Calculated properties

Q: What does PBEsol+D3(BJ) give for a SrCaGe(001) slab (space group Pnma, #62) (film thickness 4.6 Å)?
A: The ionization energy is 1.08 eV.

Q: What does DFT-PBEsol give for ZrTi<sub>5</sub>N<sub>6</sub> (space group C2/m, #12)?
A: The unit-cell edge length a is 13.18 angstrom, the b lattice parameter is 3.019 angstrom, the length of lattice vector c is 6.042 angstrom, the mass density is 5.883 g/cm³, the mean nearest-neighbor separation is 2.084 angstrom and the lattice angle β of the conventional cell is 103.3 deg.

Q: What does PET-OMat-S (machine-learned potential) give for YNi2Si2 (space group I4/mmm)?
A: The average volume per atom is 14.9 A^3/atom.
Experiment gives YNi2Si2 (I4/mmm) a volume of 14.97 Å³/atom (diffraction).

Task: estimate the MACE-MPA-0 (machine-learned potential) result for Ti<sub>3</sub>Ta<sub>3</sub>Al<sub>2</sub>C<sub>4</sub> (space group P3m1, #156).
Answer: formation energy -0.75 eV per atom

Q: What does PET-OMat-S (machine-learned potential) give for a neutral tin monovacancy (V<sub>Sn</sub>) (site 1 of 2) in SnC (tin carbide) (space group P6<sub>3</sub>mc, #186) (C-rich environment, 32 atoms per supercell)?
A: The energy of formation is 7.36 eV.

Q: What does DFT (r2SCAN) give for S substituting for N (next to 2 Hf, 1 Ti and 3 Zr) in HfZr2TiN4 (space group P2/m) (6.25% S)?
A: The unit-cell edge length a is 5.539 angstrom, the b lattice parameter is 3.218 angstrom, the length of lattice vector c is 5.568 angstrom, the mean dopant-site bond length (CN = 6) is 2.438 angstrom and the relative change in mean atomic volume is 3.253 %.

Q: What does HSE06@PBE give for a 2D form of Bi<sub>2</sub>Sb<sub>2</sub>SeTe<sub>5</sub> (space group C2/m, #12) (2-layer stack)?
A: The calculated energy band gap is 0.77 eV.

Q: What does DFT-PBEsol give for a neutral carbon monovacancy (V<sub>C</sub>) (3-fold site) in WSiC<sub>2</sub> (space group R3m, #160) (28-atom simulation cell)?
A: The average DOS within approximately ±0.4 eV of the Fermi level is 0.332 states/eV per atom.

Q: What does r2SCAN+D3(BJ) give for Hf<sub>2</sub>ZrS<sub>4</sub>Se<sub>2</sub> (space group C2/m, #12)?
A: The unit-cell edge length a is 13.55 angstrom, the b lattice parameter is 3.680 angstrom, the length of lattice vector c is 8.745 angstrom and the lattice angle β of the conventional cell is 105.3 deg.

Q: What does DFT-PBE give for a PtNiSi<sub>2</sub>(110) slab (space group Pmc2<sub>1</sub>, #26) (film thickness 9.0 Å)?
A: The average DOS within approximately ±0.2 eV of the Fermi level is 0.384 states/eV per atom.

Task: estimate the DFT (r2SCAN) result for a neutral oxygen monovacancy (V<sub>O</sub>) in spinel magnesium indium oxide (space group Fd-3m, #227) (28-atom simulation cell, with respect to the elemental phases).
Answer: energy of formation 4.81 eV

Task: estimate the DFT-PBEsol result for N substituting for S in PdSeS (space group P212121) (12.5% N).
Answer: unit-cell edge length a 5.606 angstrom, b lattice parameter 5.680 angstrom, length of lattice vector c 7.053 angstrom, mean dopant-site bond length (CN = 3) 2.025 angstrom and relative change in mean atomic volume -6.761 %

Q: What does DFT-PBEsol give for a zinc silicate-II(110) slab (film thickness 7.5 Å)?
A: The surface energy per unit area is 1.01 J/m².

Task: estimate the DFT-PBEsol result for In<sub>2</sub>GaAsSb<sub>2</sub> (space group Pmn2<sub>1</sub>, #31).
Answer: calculated electronic gap between occupied and empty levels 0.000 eV

Task: estimate the PBEsol+SOC result for the (0001) facet of In (indium) (space group P6<sub>3</sub>/mmc, #194) (film thickness 13.6 Å) (remark: doubtful).
Answer: average DOS within approximately ±0.2 eV of the Fermi level 0.523 states/eV per atom

Task: estimate the DFT-PBEsol result for the (001) surface of Zn2Te3O8 (space group C2/c) (17.3 Å film).
Answer: surface energy per unit area 0.41 J/m²

Q: What does DFT (r2SCAN) give for substitutional fluorine on the oxygen site (F<sub>O</sub>) (site 3 of 4) in ordered Zr<sub>0.25</sub>Hf<sub>0.75</sub>O<sub>2</sub> (space group P2/m, #10) (site fraction 1/16)?
A: The net magnetic moment of the simulation cell (spin only) is 1 Bohr magnetons and the maximum site-projected spin moment is 0.190 Bohr magnetons.

Task: estimate the DFT (LDA) result for ZrC (zirconium monocarbide) (space group Immm, #71).
Answer: calculated energy band gap 0.00 eV

Q: What does DFT-PBEsol give for Cu<sub>7</sub>AuAg<sub>4</sub>Sn<sub>4</sub> (space group P-43m, #215)?
A: The formation energy is 0.03 eV per atom.

Task: estimate the PET-OMat-S (machine-learned potential) result for a TiNiCuZn(110) slab (space group P4mm, #99) (film thickness 8.6 Å).
Answer: surface energy per unit area 1.41 J/m²

Q: What does DFT-PBE give for MgCdZn<sub>2</sub>O<sub>4</sub> (space group Amm2, #38)?
A: The bulk modulus B<sub>0</sub> is 104 GPa.

Task: estimate the rSCAN result for substitutional tantalum on the niobium site (Ta<sub>Nb</sub>) in NbSi<sub>2</sub> (niobium disilicide) (space group P3<sub>1</sub>12, #151) (site fraction 1/9).
Answer: average DOS within approximately ±0.4 eV of the Fermi level 0.300 states/eV per atom

Q: What does DFT (LDA) give for a CdZnSSe(010) slab (space group Pmc2<sub>1</sub>, #26) (film thickness 14.1 Å)?
A: The calculated smallest valence-to-conduction band gap at the same k-point is 1.395 eV.
In the lab, Cd0.5Zn0.5S0.5Se0.5 (wurtzite, P63mc) shows a band gap of 2.43 eV (film, 300 K, optical transmission).

Task: estimate the r2SCAN+D3(BJ) result for SbGaSe<sub>2</sub>Te (space group Cm, #8).
Answer: average DOS within approximately ±0.2 eV of the Fermi level 0.102 states/eV per atom